Computed values

[DFT (PBEsol)] CsRb2Au3Sb2 (R-3m): elastic constant C13 = 14.74 GPa, elastic constant C33 = 40.86 GPa, elastic constant C44 = 11.27 GPa, Poisson's ratio (Hill average) = 0.295, longitudinal speed of sound in a polycrystal = 2.120 km/s, transverse speed of sound in a polycrystal = 1.143 km/s
[DFT (PBEsol)] YBa3 (P-6m2): density of states within about 0.2 eV of the Fermi level = 1.598 states/eV per atom, Drude plasma energy (mean over directions) = 2.223 eV, Drude plasma energy (in the basal plane) = 2.413 eV, Drude plasma energy (along c) = 1.782 eV, resistivity times mean free path, ρλ (mean over directions) = 28.86 10⁻¹⁶ Ω m², resistivity times mean free path, ρλ (in the basal plane) = 24.49 10⁻¹⁶ Ω m²
[DFT (r2SCAN)] HgCd3Te4 (P3m1): volume = 35.3 Å³ per atom
[DFT (LDA)] Zn3HgSSe3 (Cm): volume = 22.9 Å³ per atom
[DFT (LDA)] CdI2-type HfSe2, -1.5% uniaxial strain along [11-20]: computed smallest direct gap = 1.256 eV [measured: unstrained HfSe2 (1T, P-3m1): smallest direct gap = 2.02 eV (reflectivity)]
[vdW-DF2] Y2SiAlC (P4/mmm): density of states within about 0.2 eV of the Fermi level = 0.485 states/eV per atom
[hybrid DFT (HSE06)] K2TeBr4I2 (I4/m) (remark: without LO-TO splitting): highest zone-center phonon frequency = 177 cm⁻¹
[DFT (PBEsol)] normal spinel Al2MgO4, +2% uniaxial strain along [110]: lowest optical phonon at the zone centre (negative if imaginary) = 248.0 cm⁻¹, mean electronic relative permittivity = 3.126, long-wavelength refractive index (mean over directions) = 1.768 [measured: unstrained Al2MgO4 (Fd-3m): electronic permittivity = 3 (square of refractive index); unstrained Al2MgO4 (spinel, Fd-3m): refractive index = 1.72 (visible light)]
[hybrid DFT (HSE06)] ε-FeSi-type NiSi, +2.4% uniaxial strain along [111], other dimensions held: density of states within about 0.2 eV of the Fermi level = 0.251 states/eV per atom, energy relative to the unstrained cell = 5.893 meV/atom, uniaxial stress, positive in tension = 6.600 GPa
[r2SCAN+SOC] Cu2Nb3 (I4/mmm): volume = 15.6 Å³ per atom
[DFT (LDA)] Zr2N (I4_1/amd), +4.5% biaxial strain in the (001) plane: density of states within about 0.2 eV of the Fermi level = 0.569 states/eV per atom, energy relative to the unstrained cell = 65.83 meV/atom, mean in-plane stress, positive in tension = 13.20 GPa
[DD-PBE0] LiZrPtIn (F-43m): computed smallest direct gap = 1.838 eV